(101̄0)-oriented 6H-ZnS surface, slab thickness = 4.4 Å / DFT (PBEsol) / ionization energy: 4.93 eV; vs experiment: ZnS (phase not stated): ionisation energy 7.5 eV (photothreshold)
(112̄0)-oriented ordered ZnS₀.₂Se₀.₄Te₀.₄ surface in R3m, slab thickness = 6.2 Å / SevenNet-0 (machine-learned potential) / surface energy: 0.25 J/m2
Fe₂CoMn₂ in I4mm, neutral vacant cobalt site, 25-atom cell, μi = μi(pure element) / MACE-MPA-0 (machine-learned potential) / formation energy: 1.52 eV
ordered In₀.₈Al₀.₂Sb₀.₂As₀.₈ in P1 / DFT (PBE) / volume: 29.5 Å³/atom
(110)-oriented chalcopyrite AgAlS₂ surface in I4̄2d, slab thickness = 9.9 Å / DFT (r2SCAN) / ionization energy: 6.26 eV
B3BiAsSb in P3m1, Si substituting for As, 1 in 4 / DFT (PBEsol) / substitution energy: 0.06 eV
(112̄0)-oriented MgBC surface in P6̄m2, slab thickness = 5.7 Å / PBE+D3(BJ) / density of states within about 0.2 eV of the Fermi level: 0.270 states/eV per atom
W2Se3Te in Pmn21 / DFT (r2SCAN) / hole mass (harmonic mean over directions): 0.948 m_e
GeHfSiN₄ in P2₁/m / DFT (PBEsol) / mean electron effective mass: 0.61 m_e
ZnCdS2 in P-4m2 / Stillinger-Weber (force field) / volume: 22.2 Å³/atom
ordered GeS₀.₅Se₀.₅ in P2₁/m / DFT (LDA) / formation energy: -0.29 eV/atom
NiCu3 in Pmmm / DFT (PBE) / mean Fermi velocity: 4.935 10⁵ m/s
(112̄0)-oriented Cd₃S₂Te surface in P3̄m1, slab thickness = 8.0 Å / DFT (r2SCAN) (remark: doubtful: it includes the strain energy of another functional's geometry) / surface energy: 0.45 J/m2
PbZrO₃ in P4mm / DFT (PBE) / volume: 15.0 Å³/atom; vs experiment: PbZrO3 (Pbam): volume 14.25 Å³/atom (300 K, diffraction)
ordered Na₀.₅Li₀.₅O₄Cl in Amm2 / DFT (PBE) (remark: doubtful) / volume: 13.7 Å³/atom
TiSi₂, (001)-oriented film, around 9 angstroms thick, outermost titanium swapped out for zirconium / DFT (PBEsol) / work function: 3.50 eV
(001)-oriented LiErO₂ surface in I4₁/amd, slab thickness = 5.2 Å / DFT (PBE) (remark: doubtful: the run may have ended in a false, metastable or unconverged electronic or spin state) / surface energy: 0.41 J/m2
Ge₂InSbTe₅ in P3m1, neutral vacant indium site, 36-atom cell, μi = μi(pure element) / MACE-MPA-0 (machine-learned potential) (remark: doubtful: it includes the strain energy of another functional's geometry) / formation energy: 1.16 eV
ordered Na₀.₅Li₀.₅NbBr₆ in Pc / r2SCAN+D3(BJ)-ATM+SOC (remark: doubtful) / mean electron effective mass: 2.23 m_e
ordered CdSn₀.₅Ge₀.₅O₃ in R3 / MACE-MPA-0 (machine-learned potential) / formation energy: -1.52 eV/atom
BaCuO₃ in P6₃/mmc / DFT (PBEsol) / density of states within about 0.4 eV of the Fermi level: 0.595 states/eV per atom / spin polarisation near the Fermi level: 55.44 % / largest spin moment on one atom: 0.371 μB
ordered In₀.₈Ga₀.₂P₀.₂As₀.₈ in I4̄m2 / DFT (PBEsol) / volume: 26.5 Å³/atom
(001)-oriented CrF₂ surface in P2₁/c, slab thickness = 9.4 Å / DFT (PBEsol) / mean distance to the nearest neighbour: 1.962 Å / distance between the film's outermost nuclei: 8.751 Å / shortest distance between two atoms: 1.938 Å
Y₃AlF₁₂ in Im3̄m / DFT (r2SCAN) / formation energy: -4.22 eV/atom
rammelsbergite (NiAs₂) in Pnnm / DFT (PBEsol) / density of states within about 0.2 eV of the Fermi level: 0.411 states/eV per atom
BiSbI6 in P312 / DFT (LDA) / lowest optical phonon at the zone centre (negative if imaginary): 32.62 cm⁻¹
YInN₂ in P4/mmm / DFT (PBE) / density of states within about 0.4 eV of the Fermi level: 0.051 states/eV per atom
ordered Sc₀.₅Al₀.₅N in C2/m, substitutional sulfur on the nitrogen site (next to 3 Al and 3 Sc), site fraction 1/24 / DFT (r2SCAN) / theoretical widest gap near the Fermi level: 1.228 eV / theoretical gap between filled and empty levels: 0.000 eV
Ta6CN2 in P312 / LDA (VWN) / density of states within about 0.4 eV of the Fermi level: 0.309 states/eV per atom
BiScSTe2, sheet / HSE03 (remark: doubtful) / electron affinity: 4.95 eV
ordered Al₀.₅Sc₀.₂₅In₀.₂₅N in R3m, substitutional germanium on the indium site, site fraction 1/4 / PET-MAD-S 1.6 (machine-learned potential) / substitution energy: 0.61 eV
θ-Al2O3 in C2/m, neutral O vacancy (site 3 of 3), 30-atom cell / DFT (PBE) / mean outward shift of the defect site's first shell of neighbours: -0.027 Å / largest shift of a host atom: 0.196 Å